DFT results

Compound  Symmetry  Case  Method  Remark  Result  observed
BaSrAuP  F-43m  -  LDA  -  wavenumber of the lowest-lying optical phonon at the Brillouin zone centre (negative if imaginary) 83.85 cm⁻¹  -
WTaNbAl9  Fmm2  -  HSE06  -  theoretical bandgap 0.0 eV  -
MgCd4S2Se3  R3m  -  PET-OMat-S (machine-learned potential)  -  B_0 48 GPa  -
HfSn3O8  C222  -  r2SCAN  -  D_calc 6.670 g/cm3; mean nearest-neighbour distance 2.052 angstrom; lattice parameter a 5.635 angstrom; b 10.39 angstrom; cell parameter along the c axis 5.635 angstrom; Sn-site bond length averaged over the 6 nearest neighbours 2.066 angstrom  -
In5GaSb6  C222  -  LDA  doubtful: it includes the strain energy of another functional's geometry  enthalpy of formation -0.1 eV atom⁻¹  -
VW2CN2  C2  at 5 GPa  PBEsol  -  atomic volume 9 Å³ per atom  -
Cu3Al  I4/mmm  -  r2SCAN  -  D_calc 7.488 g/cm3; mean nearest-neighbour distance 2.554 angstrom; lattice parameter a 3.612 angstrom; cell parameter along the c axis 7.399 angstrom; shortest interatomic distance involving Cu 2.554 angstrom  -
Lu5YO9  P31m  -  PBEsol  -  orientationally averaged refractive index in the long-wavelength limit 2.147; birefringence (n_e − n_o) -0.037  -
RbMg3ZnPAs2  Pmm2  on the lattice of CsMg3ZnPAs2  SCAN0  -  theoretical bandgap 2.7 eV  -
FrTlI2  R-3m  -  PBEsol  -  orientationally averaged electronic relative permittivity ε_r,∞ 4.130; orientationally averaged refractive index in the long-wavelength limit 2.032; birefringence (n_e − n_o) -0.089  -
Zn2GaPN4  I-4  -  PBEsol  -  ε_s 10  -
Hf4AuC2P  P-6m2  -  r2SCAN+SOC  -  atomic volume 16 Å³ per atom  -
ordered Cd0.4Hg0.6Se  R3m  -  PBE0+SOC  -  theoretical direct band gap 0.755 eV  -
Sr3Ga3Ge2SbO14  P321  +1.5% biaxial strain in the (0001) plane  GW (G0W0@r2SCAN)  -  theoretical direct band gap 5.598 eV  -
Cu2SiS2Te  Imm2  at 4 GPa  r2SCAN  doubtful  orientationally averaged electronic relative permittivity ε_r,∞ 8.975; orientationally averaged refractive index in the long-wavelength limit 2.996  -
W2Ge  P-3m1  -  HSE06  -  theoretical bandgap 0.0 eV  -
AlAsSiSe  P3m1  +2% uniaxial strain along [11-20]  r2SCAN+D3(BJ)  -  strain energy E_s 3.209 meV/atom; uniaxial normal stress (compression negative) 2.125 GPa  -
La3CSb  Pm-3m  -  r2SCAN  -  average DOS within approximately ±0.2 eV of the Fermi level 0.704 states/eV per atom; ħω_p (directional average) 4.229 eV; ⟨ρλ⟩ (orientational average) 14.53 10⁻¹⁶ Ω m²  -
LaNi2P2  I4/mmm  at 7.5 GPa  PBEsol  -  atomic volume 14 Å³ per atom  LaNi2P2 (I4/mmm) at ambient pressure: volume = 15.47 Å³/atom (diffraction)
PdSnIn2  Cmmm  -  optB88-vdW  -  average DOS within approximately ±0.2 eV of the Fermi level 0.532 states/eV per atom; ⟨v_F⟩ 7.567 10⁵ m/s  -
GeP2  Pa-3  -  r2SCAN+D3(BJ)-ATM+SOC  -  atomic volume 17 Å³ per atom  -
Mo6CoCu  Pm-3  -  r2SCAN  doubtful: it includes the strain energy of another functional's geometry  enthalpy of formation 0.1 eV atom⁻¹  -
SnZn4S5  Imm2  -  HSE06  -  wavenumber of the lowest-lying optical phonon at the Brillouin zone centre (negative if imaginary) 31.92 cm⁻¹  -
InB3As2Sb2  P-4m2  on the lattice of InB3P2Sb2  PET-MAD-S 1.6 (machine-learned potential)  -  wavenumber of the lowest-lying optical phonon at the Brillouin zone centre (negative if imaginary) 65.14 cm⁻¹  -